Calculated properties

reidite (ZrSiO₄) (I4₁/a, no. 88) / GGA-PBE / atomic volume 10.1 Å³/atom; vs measured: volume = 10.09 Å³/atom (diffraction)
BiAlO3 (R3m), at 5 GPa / GGA-PBE / electron effective mass m* 0.26 m₀
trigonal NaBaGaF₆ (P312, no. 149) / GGA-PBEsol (remark: doubtful: it includes the strain energy of another functional's geometry) / E_form -3.12 eV per atom
C15 TiCo₂ / r²SCAN / lowest optical phonon frequency at Γ (imaginary shown as negative) 14.70 cm⁻¹
orthorhombic SiSe2 (Ibam), +0.5% biaxial strain in the (100) plane / r2SCAN+D3(BJ) / calculated smallest direct gap 2.320 eV
monoclinic Na₂H₂OTe (Pm, no. 6), -3% uniaxial deformation along [010] / HSE06@PBE / calculated electronic band gap 2.19 eV
ZnSe (P63mc), on the lattice of MnSe / PET-OMat-S (machine-learned potential) / elastic tensor component C44 22.26 GPa / Poisson's ratio (Hill) 0.205 / longitudinal acoustic velocity (polycrystalline average) 3.821 km s⁻¹ / isotropic aggregate VS 2.327 km s⁻¹ / Debye temperature from elastic constants 257.8 K; vs measured: unstrained ZnSe (F-43m): longitudinal speed of sound = 4.58 km/s, transverse speed of sound = 2.46 km/s, Debye temperature = 273 K (from elastic constants, from measured elastic constants); unstrained ZnSe (sphalerite, F-43m): Poisson's ratio = 0.28 (CVD material)
tetragonal TaNbS₅ (I4mm, no. 107) / GGA-PBE / calculated density 2.988 g/cm3 / mean NN distance 2.331 Å / a-axis length 6.498 Å / lattice parameter c 11.43 Å / average of the 2 shortest interatomic distances from the S site 2.351 Å
cubic NaBaZrTaO₆ (F-43m, no. 216) / LDA / calculated density 6.587 g/cm3 / mean NN distance 2.166 Å / a-axis length 8.107 Å / average of the 6 shortest interatomic distances from the Ta site 1.979 Å
In (P6/mmm) / PET-OMAD-S (machine-learned potential) (remark: without LO-TO splitting) / highest phonon wavenumber at q = 0 (without LO–TO splitting) 104 cm⁻¹
rhombohedral LuNaO₂ (R-3m, no. 166), at 1.5 GPa / GGA-PBEsol / calculated electronic band gap 1.36 eV
BaCdBiF (P4/nmm) / PBE0@PBE / calculated electronic band gap 1.43 eV
rhombohedral Ru₄GeSi₃ (R3, no. 146) / r²SCAN (remark: doubtful: the gap is so narrow that the bands may be inverted) / electron effective mass m* 1.18 m₀
tetragonal LaCo₂GeSi (P4/nmm, no. 129) / GGA-PBE / E_form -0.61 eV per atom
hexagonal Gd₂O₃ (P-3m1, no. 164) / GGA-PBE / largest on-site spin moment 6.881 μ_B
normal spinel MgIn₂O₄ / PBE+D3 / calculated smallest direct gap 1.943 eV
anti-CdCl2-type Cs2O (R-3m), +2.4% biaxial strain in the (0001) plane, other dimensions held / GGA-PBEsol / E_strain 3.372 meV per atom / direction-averaged in-plane stress σip (positive for tension) 0.630 GPa
trigonal GeBi₄Te₇ (P-3m1, no. 164), ε_biax = +3% in the (0001) plane / HSE03 (remark: doubtful: the step to a band edge, which was taken from another method's bands, may not hold here) / calculated smallest direct gap 0.458 eV; vs measured: unstrained GeBi4Te7 (P-3m1): band gap = 0.22 eV (0 K, intrinsic conductivity against temperature)
cubic Ba₂ZrRuO₆ (Fm-3m, no. 225), ε_biax = -3% in the (001) plane / GGA-PBE / net magnetization 0.20 μ_B/atom
TaCrAlC (P-3m1), at 10 GPa / MACE-MPA-0 (machine-learned potential) / atomic volume 12.5 Å³/atom
Si2CGe (P3m1), +1% biaxial strain in the (0001) plane, other dimensions held / LDA / density of states within about 0.4 eV of the Fermi energy 0.226 states/eV per atom
tetragonal LaPtAl₃ (I4mm, no. 107) / PET-MAD-S 1.6 (machine-learned potential) / E_form -0.94 eV per atom
K2NiF4-type Sr₂ZrO₄, +2.4% biaxial strain in (001), no Poisson relaxation / r²SCAN / mean NN distance 2.196 Å / minimum first-shell coordination distance d_min of Zr 2.104 Å / distance from zirconium to the furthest atom in its first coordination sphere 2.111 Å
γ-TiAl / PET-OMAD-S (machine-learned potential) / E_form -0.41 eV per atom; vs measured: formation enthalpy = -72.7 kJ/mol
cubic Na₂O (Fm-3m, no. 225), applied [001]–[110] shear of +4.5% / LDA (remark: doubtful) / hole effective mass (harmonic mean over directions) 1.375 m₀
orthorhombic RbAuSe (Cmcm, no. 63), ε_biax = +0.8% in the (100) plane / PW91 / hole effective mass (harmonic mean over directions) 0.919 m₀ / E_strain 0.491 meV per atom / direction-averaged in-plane stress σip (positive for tension) 0.256 GPa
CdCl2-type NiCl₂ / vdW-DF-C09 (remark: doubtful) / electron effective mass m* 1.47 m₀
PbSe, nanosheet, uniaxially strained in-plane by +1%, normal to a shortest lattice vector / revPBE / electron effective mass m* 0.12 m₀
cubic InB₃P₄ (P-43m, no. 215) / AM05 (remark: doubtful) / theoretical Vickers hardness (Hv, empirical model) 11.61 GPa / longitudinal acoustic velocity (polycrystalline average) 7.699 km s⁻¹ / isotropic aggregate VS 4.502 km s⁻¹ / Debye temperature from elastic constants 604.9 K
CoPd2Pt (Cm) / GGA-PBE / atomic volume 14.5 Å³/atom
LaYAl2O6 (I-42m), -1% biaxial strain in the (001) plane / PET-OMat-S (machine-learned potential) / atomic volume 10.6 Å³/atom
rhombohedral BaAg₂Pb (R-3m, no. 166), -2% uniaxial deformation along [0001] / GGA-PBEsol / mean strain normal to the load axis 0.320 %